SrIr2As2 (I4/mmm), (100) surface plane, d_slab = 8.1 Å; TM; work function: 3.81 eV
cubic PdSe2; AM05+SOC; mean density of states in a window of roughly ±0.4 eV centred on EF: 0.573 states/eV per atom
Ir (R-3m), (11-20) surface plane, d_slab = 10.8 Å; r2SCAN meta-GGA; mean NN distance: 2.616 Å; distance between the top and bottom atomic planes of the slab: 9.229 Å; shortest interatomic distance: 2.581 Å
In2Si2O7 (C2/m), Co_Si defect, 1 out of 8; r2SCAN meta-GGA; calculated largest energy gap near the Fermi level: 1.296 eV; calculated HOMO-LUMO energy gap ΔEHL: 1.296 eV
Ta3B2 (P4/mbm), Sc_Ta defect (12-fold site), 1 out of 18; BLYP (remark: doubtful: it includes the strain energy of another functional's geometry); substitution energy: 0.90 eV
Nb5Mo (Cmmm), (010) surface, 20.5 Å film; DFT (PBEsol); surface energy γ: 2.36 J m⁻²
Cu3Au-type MgPt3, Pt_Mg^{×} defect, 32-site supercell, μ_Pt at the Pt-rich limit; DFT (PBEsol) (remark: doubtful); ΔEf: -0.03 eV
half-Heusler LiMgBi; r2SCAN meta-GGA; volume: 26.1 Å^3/atom
VSe5 (Cmcm); rVV10; formation energy from the elements: -0.27 eV/atom
InAl2NAs2 (P3m1), (11-20) surface plane, d_slab = 9.6 Å; TASK; CBM depth below vacuum: 3.95 eV
YPd9In2 (P4/mmm); TM; mean density of states in a window of roughly ±0.4 eV centred on EF: 0.716 states/eV per atom
ordered Cd0.2Zn0.8Te (I-4); HSE06 hybrid DFT; calculated bandgap: 1.99 eV
Ag2BiO3 (Pc); DFT (PBEsol); volume: 15.0 Å^3/atom; vs observed: volume 14.99 Å³/atom (diffraction)
Mg4Ag6InHg (P2/m); GAM; mean density of states in a window of roughly ±0.4 eV centred on EF: 0.267 states/eV per atom
InGa3Se3S, neutral Se vacancy (next to 3 Ga) in a sheet, 48-atom cell; PBEsol+D3(BJ); CBM depth below vacuum: 4.51 eV
Fr2Ni3S4 (Fmmm), V_Fr^{×} defect, relative to the pure elements, supercell of 36 atoms; r2SCAN meta-GGA; ΔEf: 2.55 eV